Calculated properties

TiAl [P-6m2] by DFT-PBE -> V/N 17 A^3/atom
ZnSnN2 [#29] by DFT-PBE -> V/N 14 A^3/atom
BaAl2TiO6 [#123] by DFT-PBEsol -> V/N 10 A^3/atom
PbSi4CGe4 [#160] by DFT (LDA) -> V/N 20 A^3/atom
alpha-cristobalite SiO2 by rigid-ion Morse (force field) -> V/N 13 A^3/atom; vs measured: volume 14.27 Å³/atom (diffraction)
TaGe3 [#223] by DFT-PBE -> V/N 17 A^3/atom
Ti2V2Si3Ge [#6], +1.2% [100] uniaxial strain by MACE-MPA-0 (machine-learned potential) -> V/N 14 A^3/atom
LuAlO3 [R3c], +0.8% biaxial strain in the (0001) plane by DFT-PBEsol -> V/N 10 A^3/atom
RuFeCTe [#31] by DFT-PBEsol (remark: not the ground state) -> V/N 15 A^3/atom
Fe3O5 [#38] by MACE-MPA-0 (machine-learned potential) (remark: doubtful) -> V/N 12 A^3/atom
SrBaTi2O6 [#123] by rigid-ion Morse (force field) -> V/N 12 A^3/atom
YPb3 [#221] by SevenNet-0 (machine-learned potential) -> V/N 29 A^3/atom; vs measured: volume 27.89 Å³/atom (diffraction)
TaW3S7Se [#156], biaxially strained by -3% in the (0001) plane by rev-vdW-DF2 -> V/N 18 A^3/atom
TiFe [#221] by DFT (LDA) -> V/N 12 A^3/atom; vs measured: volume 13.18 Å³/atom (diffraction)
fct PtFe by DFT-PBEsol (remark: not the ground state; doubtful: the run may have ended in a false, metastable or unconverged electronic or spin state) -> V/N 13 A^3/atom; vs measured: volume 13.80 Å³/atom (diffraction)
cubic SrTiO3 [Pm-3m] by rSCAN -> V/N 12 A^3/atom; vs measured: volume 11.91 Å³/atom (diffraction)
AuGaC2O6 [#148] by PET-OMat-S (machine-learned potential) -> V/N 11 A^3/atom
Y2Pd2Pb [#127], +1% [001] uniaxial strain by DFT (r2SCAN) -> V/N 23 A^3/atom; vs measured: unstrained Y2Pd2Pb (P4/mbm): volume 21.95 Å³/atom (diffraction)
Li6S2HI [#5], biaxially strained by +1.5% in the (001) plane by MACE-MPA-0 (machine-learned potential) -> V/N 19 A^3/atom
HgZnSSe [P3m1], -4.5% biaxial strain in the (0001) plane by SevenNet-0 (machine-learned potential) -> V/N 24 A^3/atom
Bi2Te3 [R-3m] by MACE-MPA-0+D3(BJ) (machine-learned potential) -> V/N 34 A^3/atom; vs measured: volume 33.95 Å³/atom (diffraction)
NbWS3Se [P3m1] by PBE+D3(BJ) -> V/N 19 A^3/atom
InBN2 [#156] by LAK -> V/N 11 A^3/atom
ZnN4H8Br2 [C2/m], +1% biaxial strain in the (001) plane by DFT-PBEsol -> V/N 10 A^3/atom
Ge2BiSbTe5 [R3m], -0.8% biaxial strain in the (0001) plane by DFT (LDA) -> V/N 29 A^3/atom
Cu [Fm-3m] by DFT (LDA) -> V/N 11 A^3/atom; vs measured: volume 11.81 Å³/atom (diffraction)
ZnCdTe2 [#115] by DFT (LDA) -> V/N 30 A^3/atom
zincblende AlAs [#216], biaxially strained by -2% in the (001) plane by PBE+D3 -> V/N 23 A^3/atom; vs measured: unstrained AlAs (F-43m): volume 22.67 Å³/atom (diffraction)
Pb2CGe [#156] by r²SCAN+D3(BJ) -> V/N 25 A^3/atom
beta-PtAl, biaxially strained by -1.5% in the (001) plane by DFT (r2SCAN) -> V/N 14 A^3/atom
Si2GeO6 [#21], +0.8% [100] uniaxial strain by PBE+D3 -> V/N 15 A^3/atom
2H-SiC, biaxially strained by -1.5% in the (0001) plane by DFT (LDA) -> V/N 10 A^3/atom; vs measured: unstrained SiC (P63mc): volume 10.34 Å³/atom (diffraction)